When AuCu$_{2}$Sn intermetallic (P-6m2) is calculated with SevenNet-l3i5 (machine-learned potential) (remark: without LO-TO splitting), the highest optical phonon frequency at Γ is 244 cm⁻¹.

We ran DFT-PBEsol on the tungsten molybdenum silicide W$_{2}$MoSi$_{6}$ (C222) (+3% biaxial strain in the (001) plane) (remark: without LO-TO splitting) and found that its highest optical phonon frequency at Γ is 423 cm⁻¹.

We ran DFT-PBE on the mercury zinc telluride HgZnTe$_{2}$ (P3m1) (remark: without LO-TO splitting) and found that its highest optical phonon frequency at Γ is 167 cm⁻¹.

When Ga$_{2}$PAs (P3m1) is calculated with SevenNet-0 (machine-learned potential) (remark: without LO-TO splitting), the highest optical phonon frequency at Γ is 334 cm⁻¹.

When the scandium thallium sulfide ScTlS$_{2}$ (P6$_{3}$/mmc) (+2.4% biaxial strain in the (10-10) plane) is calculated with DFT-PBE (remark: without LO-TO splitting), the highest optical phonon frequency at Γ is 344 cm⁻¹.

We ran DFT-PBE on rock-salt ScSb (Fm-3m) (on the lattice of ScBi) (remark: without LO-TO splitting) and found that its highest optical phonon frequency at Γ is 176 cm⁻¹.

In the lab, AlN (F-43m) shows a highest zone-centre phonon of 646 cm⁻¹ (film, infrared spectroscopic ellipsometry). We ran PBEsol+D3 on wurtzite AlN (P63mc) (+1.6% uniaxial strain along [0001]) (remark: without LO-TO splitting) and found that its highest optical phonon frequency at Γ is 720 cm⁻¹.

In the lab, unstrained MgSiO3 (R-3) shows a highest zone-centre phonon of 802 cm⁻¹ (powder, 293 K, Raman spectroscopy). When LiNbO3-type MgSiO$_{3}$ (+3% uniaxial strain along [0001]) is calculated with DFT-PBE (remark: without LO-TO splitting), the highest optical phonon frequency at Γ is 787 cm⁻¹.

When a two-dimensional crystal of Bi2SSeTe (-1.5% biaxial strain in its plane) is calculated with DFT-r2SCAN (remark: without LO-TO splitting), the highest optical phonon frequency at Γ is 239 cm⁻¹.

We ran DFT-PBE on a 2D slab of zirconium tin selenide ZrSnSe$_{4}$ (remark: without LO-TO splitting) and found that its highest optical phonon frequency at Γ is 236 cm⁻¹.

We ran SevenNet-l3i5 (machine-learned potential) on Zr$_{2}$PtCu intermetallic (P4/mmm) (remark: without LO-TO splitting) and found that its highest optical phonon frequency at Γ is 218 cm⁻¹.

When ScAlGa2N4 (R3m) is calculated with MACE-MPA-0 (machine-learned potential) (remark: without LO-TO splitting), the highest optical phonon frequency at Γ is 684 cm⁻¹.

When the lithium strontium tantalum sulfide Li$_{2}$SrTa$_{2}$S$_{7}$ (I4/mmm) is calculated with MACE-MPA-0 (machine-learned potential) (remark: doubtful: it relaxed to a cell whose proportions differ from the given one's by over 8%; without LO-TO splitting), the highest optical phonon frequency at Γ is 409 cm⁻¹.

When MoRu$_{2}$Al intermetallic (Fm-3m) (at 9 GPa) is calculated with DFT-PBE (remark: without LO-TO splitting), the highest optical phonon frequency at Γ is 331 cm⁻¹.

When NiAs-type TiS (+0.75% biaxial strain in the (0001) plane) is calculated with PET-OMAD-S (machine-learned potential) (remark: without LO-TO splitting), the highest optical phonon frequency at Γ is 351 cm⁻¹.

We ran DFT-r2SCAN on NiCu$_{2}$Li intermetallic (P4/mmm) (remark: without LO-TO splitting) and found that its highest optical phonon frequency at Γ is 455 cm⁻¹.